Computed values

crystal  symmetry  case  method  remark  result  observed
hafnium dioxide  P4$_{2}$/nmc, tetragonal  -  GGA-PBE  -  structural energy difference relative to the P21/c form 51.22 meV atom⁻¹  -
Al$_{2}$GaB$_{3}$N$_{6}$  P3m1, trigonal  [11$\bar{2}$0]–[1$\bar{1}$00] shear strain: +4.5%  AM05  -  hole effective mass m$_{h}$* harmonically averaged over directions 0.718 m_e  -
MoNbSe$_{3}$Te  -  nanosheet  optB88-vdW  doubtful: it includes the strain energy of another functional's geometry  E$_{form}$ -0.52 eV/atom  -
ordered HgS$_{0.5}$Te$_{0.5}$  P3m1, trigonal  -  GGA-PBEsol  doubtful  average nearest-neighbor distance ⟨d$_{NN}$⟩ 2.621 Å  -
Mn4IrSi7  I-4m2  -  GGA-PBE  -  a-axis length 3.454 Å; c-axis lattice parameter 25.12 Å  -
Cd2SSe  P3m1  P3m1 order with 38% unlike pairs  PET-MAD-S 1.6 (machine-learned potential)  -  E$_{form}$ -0.79 eV/atom  -
ordered KTa$_{0.5}$Nb$_{0.5}$O$_{3}$  Fm$\bar{3}$m, cubic  under an applied pressure of 7.5 GPa  DFT-LDA  -  computed VBM–CBM gap 1.83 eV  KTa0.5Nb0.5O3 (alloy) at ambient pressure: band gap = 3.6 eV
ordered MoSe$_{0.5}$Te$_{1.5}$  Imm2, orthorhombic  -  DFT-LDA  doubtful  electron effective mass 0.51 m_e  -
B2 CoHf  -  -  r²SCAN  -  net magnetic moment μ 0.49 μB/atom  -
Au-Cu-Sn compound Au$_{3}$CuSn$_{4}$  P2/m, monoclinic  uniaxial strain ∥ [001]: -2%  GGA-PBEsol  -  DOS near E$_{F}$ (about ±0.2 eV) 0.324 states/eV per atom; strain energy 1.524 meV atom⁻¹; σ (uniaxial, tension positive) -1.280 GPa  -
barium triselenide  P$\bar{4}$2$_{1}$m, tetragonal  under biaxial strain of +2.25% in the (001) plane  PET-OMAD-S (machine-learned potential)  -  strain energy 6.065 meV atom⁻¹; average in-plane stress (tensile positive) 1.547 GPa  -
GeSc$_{2}$S$_{2}$Te$_{2}$  I$\bar{4}$m2, tetragonal  -  GGA-PBE  -  volume 24.8 Å3/atom  -
K$_{3}$Cl$_{2}$I  P$\bar{6}$m2, hexagonal  -  SevenNet-l3i5+D3(BJ) (machine-learned potential)  without LO-TO splitting  ω$_{max}$(Γ) 182 cm-1  -
manganese ruthenium arsenide (MnRuAs)  P$\bar{6}$2m, hexagonal  -  GGA-PBEsol  -  volumetric mass density 8.973 g/cm³; average nearest-neighbor distance ⟨d$_{NN}$⟩ 2.493 Å; a-axis length 6.454 Å; c-axis lattice parameter 3.554 Å; avg. NN distance at the Mn site (15 neighbors) 2.934 Å  a = 6.516, c = 3.614 Å (diffraction)
cadmium tin fluoride (CdSnF$_{6}$)  R$\bar{3}$, rhombohedral  under biaxial strain of +1.5% in the (0001) plane  GGA-PBE  -  lowest ω$_{opt}$(Γ) (< 0 if imaginary) 68.54 cm-1; one-third of the trace of the high-frequency dielectric tensor 2.223; static refractive index n(0) averaged over directions 1.491; Δn (n$_{e}$ − n$_{o}$) 0.003  -
strontium tin titanium oxide (Sr$_{3}$SnTi$_{2}$O$_{9}$)  P$\bar{3}$m1, trigonal  -  MACE-MPA-0 (machine-learned potential)  without LO-TO splitting  ω$_{max}$(Γ) 784 cm-1  -
ordered In$_{0.2}$Ga$_{0.4}$Al$_{0.4}$Sb  Cm, monoclinic  -  RPBE  doubtful: it includes the strain energy of another functional's geometry  E$_{form}$ -0.18 eV/atom  -
YScO3  P3m1  -  LAK  -  volume 12.7 Å3/atom  -
TiNbO4  I-4m2  +1.6% biaxial strain in the (001) plane  r²SCAN  -  net magnetic moment μ 0.12 μB/atom  -
ordered NbMoSe$_{1.5}$Te$_{2.5}$  P3m1, trigonal  -  rev-vdW-DF2  -  volume 24.1 Å3/atom  -
BaCaTi2O6  P4/mmm  on the lattice of BaCaZr2O6  GGA-PBE  -  average nearest-neighbor distance ⟨d$_{NN}$⟩ 2.231 Å; avg. NN distance at the Ti site (6 neighbors) 2.090 Å  -
HfSiO4  I41/amd  +3% shear strain between [110] and [001]  SCAN  -  computed VBM–CBM gap 5.93 eV  unstrained HfSiO4 (amorphous): band gap = 6.0 eV
hafnium zirconium niobium silicide (HfZr$_{2}$NbSi$_{4}$)  Pmm2, orthorhombic  -  GGA-PBE  doubtful: it includes the strain energy of another functional's geometry  E$_{form}$ -0.47 eV/atom  -
2H-gallium monophosphide  -  -  GGA-PBE  -  E$_{form}$ -0.44 eV/atom  GaP (sphalerite, F-43m): formation enthalpy = -24.8 kcal/mol (298 K, from cell with red phosphorus, emf)